First-principles data

r2SCAN+rVV10, harmonic predicts that Ca3ZnO [Pm-3m] has a r2SCAN wavenumber of the lowest Γ-point optical phonon (negative when imaginary) of 104 cm^-1, a r2SCAN frequency of the highest-lying Γ phonon before the LO-TO correction of 294 cm^-1, a lowest phonon frequency at cell-doubling wave vectors from r2SCAN (negative values denote imaginary modes) of -39 cm^-1, a largest imaginary phonon frequency (r2SCAN, given as negative, 0 if none) of -39 cm^-1, a highest frequency in the r²SCAN phonon dispersion of 350 cm^-1 and a wavenumber of the octahedral tilting mode at the r2SCAN level (negative when imaginary) of -39 cm^-1.
harmonic phonons (r2SCAN, with PBEsol+U's Born charges) gives SrFeIrO6 [P312] a r2SCAN wavenumber of the lowest Γ-point optical phonon (negative when imaginary) of 120 cm^-1, a r2SCAN frequency of the highest-lying Γ phonon before the LO-TO correction of 687 cm^-1, a lowest phonon frequency at cell-doubling wave vectors from r2SCAN (negative values denote imaginary modes) of 45 cm^-1, a largest imaginary phonon frequency (r2SCAN, given as negative, 0 if none) of 0 cm^-1, a highest frequency in the r²SCAN phonon dispersion of 687 cm^-1 and an average phonon frequency (r2SCAN) of 366 cm^-1.
r2SCAN, harmonic gives ordered Ba0.5Ca0.5O2 [P-1] a r2SCAN wavenumber of the lowest Γ-point optical phonon (negative when imaginary) of 97 cm^-1, a r2SCAN frequency of the highest-lying Γ phonon before the LO-TO correction of 929 cm^-1, a lowest phonon frequency at cell-doubling wave vectors from r2SCAN (negative values denote imaginary modes) of -113 cm^-1, a largest imaginary phonon frequency (r2SCAN, given as negative, 0 if none) of -113 cm^-1 and a highest frequency in the r²SCAN phonon dispersion of 930 cm^-1.
r2SCAN, harmonic predicts that ScNb3O9 [C2/c] has a r2SCAN wavenumber of the lowest Γ-point optical phonon (negative when imaginary) of 41 cm^-1, a r2SCAN frequency of the highest-lying Γ phonon before the LO-TO correction of 980 cm^-1, a lowest phonon frequency at cell-doubling wave vectors from r2SCAN (negative values denote imaginary modes) of 24 cm^-1, a largest imaginary phonon frequency (r2SCAN, given as negative, 0 if none) of 0 cm^-1, a highest frequency in the r²SCAN phonon dispersion of 981 cm^-1 and an average phonon frequency (r2SCAN) of 371 cm^-1.
r2SCAN, harmonic predicts that InB3O6 [C2] has a r2SCAN wavenumber of the lowest Γ-point optical phonon (negative when imaginary) of 138 cm^-1, a r2SCAN frequency of the highest-lying Γ phonon before the LO-TO correction of 1527 cm^-1, a lowest phonon frequency at cell-doubling wave vectors from r2SCAN (negative values denote imaginary modes) of 15 cm^-1, a largest imaginary phonon frequency (r2SCAN, given as negative, 0 if none) of 0 cm^-1, a highest frequency in the r²SCAN phonon dispersion of 1576 cm^-1 and an average phonon frequency (r2SCAN) of 622 cm^-1.
r2SCAN, harmonic gives half-Heusler ZrNiSn [F-43m] a r2SCAN wavenumber of the lowest Γ-point optical phonon (negative when imaginary) of 197 cm^-1, a r2SCAN frequency of the highest-lying Γ phonon before the LO-TO correction of 226 cm^-1, a lowest phonon frequency at cell-doubling wave vectors from r2SCAN (negative values denote imaginary modes) of 98 cm^-1, a largest imaginary phonon frequency (r2SCAN, given as negative, 0 if none) of 0 cm^-1, a highest frequency in the r²SCAN phonon dispersion of 256 cm^-1 and an average phonon frequency (r2SCAN) of 175 cm^-1.
r2SCAN, harmonic predicts that Y8Al7SbO24 [P-1] has a r2SCAN wavenumber of the lowest Γ-point optical phonon (negative when imaginary) of 67 cm^-1, a r2SCAN frequency of the highest-lying Γ phonon before the LO-TO correction of 737 cm^-1, a lowest phonon frequency at cell-doubling wave vectors from r2SCAN (negative values denote imaginary modes) of 44 cm^-1, a largest imaginary phonon frequency (r2SCAN, given as negative, 0 if none) of 0 cm^-1, a highest frequency in the r²SCAN phonon dispersion of 800 cm^-1 and an average phonon frequency (r2SCAN) of 372 cm^-1.
r2SCAN, harmonic gives NbLaN2 [R-3m] a r2SCAN wavenumber of the lowest Γ-point optical phonon (negative when imaginary) of 88 cm^-1, a r2SCAN frequency of the highest-lying Γ phonon before the LO-TO correction of 498 cm^-1, a lowest phonon frequency at cell-doubling wave vectors from r2SCAN (negative values denote imaginary modes) of 79 cm^-1, a largest imaginary phonon frequency (r2SCAN, given as negative, 0 if none) of 0 cm^-1, a highest frequency in the r²SCAN phonon dispersion of 516 cm^-1 and an average phonon frequency (r2SCAN) of 291 cm^-1.
r2SCAN, harmonic predicts that pyrochlore Y2Ge2O7 [Fd-3m] has a r2SCAN wavenumber of the lowest Γ-point optical phonon (negative when imaginary) of 84 cm^-1, a r2SCAN frequency of the highest-lying Γ phonon before the LO-TO correction of 753 cm^-1, a lowest phonon frequency at cell-doubling wave vectors from r2SCAN (negative values denote imaginary modes) of 86 cm^-1, a largest imaginary phonon frequency (r2SCAN, given as negative, 0 if none) of 0 cm^-1, a highest frequency in the r²SCAN phonon dispersion of 777 cm^-1 and an average phonon frequency (r2SCAN) of 388 cm^-1.
r2SCAN, harmonic predicts that 27R-SiC [R3m] has a r2SCAN wavenumber of the lowest Γ-point optical phonon (negative when imaginary) of 103 cm^-1, a r2SCAN frequency of the highest-lying Γ phonon before the LO-TO correction of 963 cm^-1, a lowest phonon frequency at cell-doubling wave vectors from r2SCAN (negative values denote imaginary modes) of 53 cm^-1, a largest imaginary phonon frequency (r2SCAN, given as negative, 0 if none) of 0 cm^-1, a highest frequency in the r²SCAN phonon dispersion of 978 cm^-1 and an average phonon frequency (r2SCAN) of 602 cm^-1. When SiC (3-layer polytype, F-43m) is measured, the highest zone-centre phonon is 795 cm⁻¹ (Raman).
r2SCAN, harmonic gives InAl2N3 [Cmc21] a r2SCAN wavenumber of the lowest Γ-point optical phonon (negative when imaginary) of 132 cm^-1, a r2SCAN frequency of the highest-lying Γ phonon before the LO-TO correction of 724 cm^-1, a lowest phonon frequency at cell-doubling wave vectors from r2SCAN (negative values denote imaginary modes) of 100 cm^-1, a largest imaginary phonon frequency (r2SCAN, given as negative, 0 if none) of 0 cm^-1, a highest frequency in the r²SCAN phonon dispersion of 845 cm^-1 and an average phonon frequency (r2SCAN) of 463 cm^-1.
r2SCAN, harmonic gives ilmenite-type MgGeO3 [R-3] a r2SCAN wavenumber of the lowest Γ-point optical phonon (negative when imaginary) of 204 cm^-1, a r2SCAN frequency of the highest-lying Γ phonon before the LO-TO correction of 714 cm^-1, a lowest phonon frequency at cell-doubling wave vectors from r2SCAN (negative values denote imaginary modes) of 120 cm^-1, a largest imaginary phonon frequency (r2SCAN, given as negative, 0 if none) of 0 cm^-1, a highest frequency in the r²SCAN phonon dispersion of 758 cm^-1 and an average phonon frequency (r2SCAN) of 428 cm^-1. Measurements on it find a highest zone-centre phonon of 719 cm⁻¹ (powder, 293 K, Raman spectroscopy).
r2SCAN, harmonic gives Sc2Ti2O7 [C2/m] a r2SCAN wavenumber of the lowest Γ-point optical phonon (negative when imaginary) of 103 cm^-1, a r2SCAN frequency of the highest-lying Γ phonon before the LO-TO correction of 886 cm^-1, a lowest phonon frequency at cell-doubling wave vectors from r2SCAN (negative values denote imaginary modes) of 75 cm^-1, a largest imaginary phonon frequency (r2SCAN, given as negative, 0 if none) of 0 cm^-1, a highest frequency in the r²SCAN phonon dispersion of 995 cm^-1 and an average phonon frequency (r2SCAN) of 387 cm^-1.
r2SCAN, harmonic predicts that Sr4Nb5O15 [C2/m] has a r2SCAN wavenumber of the lowest Γ-point optical phonon (negative when imaginary) of 64 cm^-1, a r2SCAN frequency of the highest-lying Γ phonon before the LO-TO correction of 753 cm^-1, a lowest phonon frequency at cell-doubling wave vectors from r2SCAN (negative values denote imaginary modes) of -59 cm^-1, a largest imaginary phonon frequency (r2SCAN, given as negative, 0 if none) of -59 cm^-1 and a highest frequency in the r²SCAN phonon dispersion of 819 cm^-1.
r2SCAN, harmonic gives Zr3SnO8 [P-43m] a r2SCAN wavenumber of the lowest Γ-point optical phonon (negative when imaginary) of 117 cm^-1, a r2SCAN frequency of the highest-lying Γ phonon before the LO-TO correction of 726 cm^-1, a lowest phonon frequency at cell-doubling wave vectors from r2SCAN (negative values denote imaginary modes) of 61 cm^-1, a largest imaginary phonon frequency (r2SCAN, given as negative, 0 if none) of 0 cm^-1, a highest frequency in the r²SCAN phonon dispersion of 739 cm^-1 and an average phonon frequency (r2SCAN) of 371 cm^-1.
r2SCAN, harmonic predicts that Sc2Ta3Ge4 [Pnma] has a r2SCAN wavenumber of the lowest Γ-point optical phonon (negative when imaginary) of 59 cm^-1, a r2SCAN frequency of the highest-lying Γ phonon before the LO-TO correction of 288 cm^-1, a lowest phonon frequency at cell-doubling wave vectors from r2SCAN (negative values denote imaginary modes) of 35 cm^-1, a largest imaginary phonon frequency (r2SCAN, given as negative, 0 if none) of 0 cm^-1, a highest frequency in the r²SCAN phonon dispersion of 288 cm^-1 and an average phonon frequency (r2SCAN) of 181 cm^-1.
r2SCAN+rVV10, harmonic predicts that kesterite ZnAg2SiSe4 has a r2SCAN wavenumber of the lowest Γ-point optical phonon (negative when imaginary) of 15 cm^-1, a r2SCAN frequency of the highest-lying Γ phonon before the LO-TO correction of 400 cm^-1, a lowest phonon frequency at cell-doubling wave vectors from r2SCAN (negative values denote imaginary modes) of 22 cm^-1, a largest imaginary phonon frequency (r2SCAN, given as negative, 0 if none) of 0 cm^-1, a highest frequency in the r²SCAN phonon dispersion of 420 cm^-1 and an average phonon frequency (r2SCAN) of 158 cm^-1.
r2SCAN, harmonic gives rock-salt CdSe a r2SCAN wavenumber of the lowest Γ-point optical phonon (negative when imaginary) of 91 cm^-1, a r2SCAN frequency of the highest-lying Γ phonon before the LO-TO correction of 91 cm^-1, a lowest phonon frequency at cell-doubling wave vectors from r2SCAN (negative values denote imaginary modes) of -48 cm^-1, a largest imaginary phonon frequency (r2SCAN, given as negative, 0 if none) of -48 cm^-1 and a highest frequency in the r²SCAN phonon dispersion of 166 cm^-1. In experiments on CdSe (wurtzite, P63mc), the zone-centre TO phonon is 166 cm⁻¹ (A1 (E parallel to c)).
r2SCAN, harmonic predicts that La2B4O9 [P-1] has a r2SCAN wavenumber of the lowest Γ-point optical phonon (negative when imaginary) of 103 cm^-1, a r2SCAN frequency of the highest-lying Γ phonon before the LO-TO correction of 1347 cm^-1, a lowest phonon frequency at cell-doubling wave vectors from r2SCAN (negative values denote imaginary modes) of 73 cm^-1, a largest imaginary phonon frequency (r2SCAN, given as negative, 0 if none) of 0 cm^-1, a highest frequency in the r²SCAN phonon dispersion of 1402 cm^-1 and an average phonon frequency (r2SCAN) of 565 cm^-1.
r2SCAN+rVV10, harmonic gives Sb2OF8 [C2/c] a r2SCAN wavenumber of the lowest Γ-point optical phonon (negative when imaginary) of 25 cm^-1, a r2SCAN frequency of the highest-lying Γ phonon before the LO-TO correction of 881 cm^-1, a lowest phonon frequency at cell-doubling wave vectors from r2SCAN (negative values denote imaginary modes) of 17 cm^-1, a largest imaginary phonon frequency (r2SCAN, given as negative, 0 if none) of 0 cm^-1, a highest frequency in the r²SCAN phonon dispersion of 901 cm^-1 and an average phonon frequency (r2SCAN) of 326 cm^-1.
r2SCAN, harmonic predicts that Ti7Zn16GeO32 [C2] has a r2SCAN wavenumber of the lowest Γ-point optical phonon (negative when imaginary) of 87 cm^-1, a r2SCAN frequency of the highest-lying Γ phonon before the LO-TO correction of 716 cm^-1, a lowest phonon frequency at cell-doubling wave vectors from r2SCAN (negative values denote imaginary modes) of 66 cm^-1, a largest imaginary phonon frequency (r2SCAN, given as negative, 0 if none) of 0 cm^-1, a highest frequency in the r²SCAN phonon dispersion of 728 cm^-1 and an average phonon frequency (r2SCAN) of 344 cm^-1.
harmonic phonons (r2SCAN, with PBEsol+U's Born charges) gives Ni2TiO4 [Fd-3m] a r2SCAN wavenumber of the lowest Γ-point optical phonon (negative when imaginary) of 162 cm^-1, a r2SCAN frequency of the highest-lying Γ phonon before the LO-TO correction of 749 cm^-1, a lowest phonon frequency at cell-doubling wave vectors from r2SCAN (negative values denote imaginary modes) of 112 cm^-1, a largest imaginary phonon frequency (r2SCAN, given as negative, 0 if none) of 0 cm^-1, a highest frequency in the r²SCAN phonon dispersion of 778 cm^-1 and an average phonon frequency (r2SCAN) of 365 cm^-1.
r2SCAN, harmonic predicts that ZrNiAl-type RuHfP has a r2SCAN wavenumber of the lowest Γ-point optical phonon (negative when imaginary) of 75 cm^-1, a r2SCAN frequency of the highest-lying Γ phonon before the LO-TO correction of 363 cm^-1, a lowest phonon frequency at cell-doubling wave vectors from r2SCAN (negative values denote imaginary modes) of 50 cm^-1, a largest imaginary phonon frequency (r2SCAN, given as negative, 0 if none) of 0 cm^-1, a highest frequency in the r²SCAN phonon dispersion of 378 cm^-1 and an average phonon frequency (r2SCAN) of 203 cm^-1.
r2SCAN+rVV10, harmonic predicts that Ag2CdSnTe4 [I-42m] has a r2SCAN wavenumber of the lowest Γ-point optical phonon (negative when imaginary) of 24 cm^-1, a r2SCAN frequency of the highest-lying Γ phonon before the LO-TO correction of 186 cm^-1, a lowest phonon frequency at cell-doubling wave vectors from r2SCAN (negative values denote imaginary modes) of 14 cm^-1, a largest imaginary phonon frequency (r2SCAN, given as negative, 0 if none) of 0 cm^-1, a highest frequency in the r²SCAN phonon dispersion of 192 cm^-1 and an average phonon frequency (r2SCAN) of 100 cm^-1.